| Compound | Symmetry | System | Method | Remark | Result | lab value |
|---|---|---|---|---|---|---|
| rock-salt NbC | Fm-3m | - | DFT (PBE) | - | density of states within about 0.2 eV of the Fermi energy 0.356 states/eV per atom; average Fermi velocity 8.302 10⁵ m/s | - |
| yttrium chloride YCl₃ | C2/m | 2D sheet, 2 layers | PBE+D3(BJ) | doubtful | hole effective mass (harmonic mean over directions) 2.903 mₑ | - |
| InGaZnO4 | R3m | Hg substituting for Ga, 1 in 4 | RPBE | doubtful: it includes the strain energy of another functional's geometry | ΔE_sub 4.9 eV | - |
| HfSTe | - | V substituting for Hf in a sheet, under +2% of biaxial strain in its plane, 25% V | HSEsol | doubtful: the moment doesn't fit the electron count, so bands are partly filled on this k-mesh | calculated maximum bandgap in the neighbourhood of the Fermi energy 0.738 eV; calculated E_gap (HOMO-LUMO) 0.000 eV; net μ_spin per cell 2 Bohr magnetons; maximum local spin moment 2.216 Bohr magnetons | - |
| orthorhombic GeS | - | 2D sheet, 5 layers | HSE03 | - | ionization potential (IP) 5.1 eV | GeS (orthorhombic (GeS-type, Pnma)): ionisation energy = 5.7 eV (photoemission) |
| RuPd₂Bi₃ intermetallic | R3̄c | - | PET-OMat-S (machine-learned potential) | - | Hill shear modulus 31.70 GPa; polycrystalline Young's modulus (Hill) 85.25 GPa; stiffness matrix element C11 126.2 GPa; stiffness matrix element C12 85.58 GPa; stiffness matrix element C13 63.67 GPa; stiffness matrix element C33 145.5 GPa | - |
| Y3Au2 | P4/mbm | neutral Au vacancy, 30-atom cell, Au-rich | DFT (r2SCAN) | doubtful: it includes the strain energy of another functional's geometry | ΔEf 2.5 eV | - |
| wurtzite MgO | P63mc | N substituting for O, 4.17% N | DFT (r2SCAN) | - | lattice parameter along the a axis 3.309 Å; lattice parameter c 4.993 Å; mean dopant–neighbour distance over the 4 closest atoms 2.052 Å; volume change per atom 0.415 % | - |